DFT results

| compound | symmetry | system | functional | remark | computed VBM–CBM gap [eV] | experiment |
|---|---|---|---|---|---|---|
| MoRe3S4Te4 | R3m, rhombohedral | (0001) plane strained biaxially by -3% | PBE | - | 0.00 | - |
| PtCo2Ni | P3m1, trigonal | uniaxial [1-100] strain of -1.6% | PBE | - | 0.00 | - |
| Si2O3H2 | R-3, rhombohedral | uniaxial [0001] strain of +1.2% | rev-vdW-DF2 | - | 6.16 | - |
| ScBiFe2O6 | R3, rhombohedral | - | PBEsol | - | 0.79 | - |
| ilmenite-type LiNbO3 | R-3 | - | HSE06@PBE | - | 5.88 | LiNbO3 (trigonal, R3c): band gap 4.2 eV (single crystal) |
| MgRuP2 | R3m, rhombohedral | - | vdW-DF | - | 0.00 | - |
| InVP2Br2 | Pm, monoclinic | - | GW (G0W0 from PBEsol) | - | 0.34 | - |
| MgGeAs2 | I-42d, tetragonal | - | PBE0@PBE | - | 2.04 | - |
| Pt3Ni3GeSi5 | Pm, monoclinic | under +2.4% shear between [010] and [001] | vdW-DF-cx | - | 0.00 | - |
| YAH (YAlO3) | - | at a pressure of 4 GPa | LDA | - | 3.74 | - |
| ordered GaP0.5As0.5 | P3m1, trigonal | - | LDA | - | 0.81 | GaP0.5As0.5 (alloy, F-43m): band gap 2.05 eV |
| ε-InSe | P-6m2, hexagonal | (0001) plane strained biaxially by +1% | optB88-vdW | doubtful: the gap is so narrow that the bands may be crossed or inverted | 0.03 | unstrained InSe (P-6m2): band gap 1.31 eV (4 K, near-band-edge photoluminescence peak) |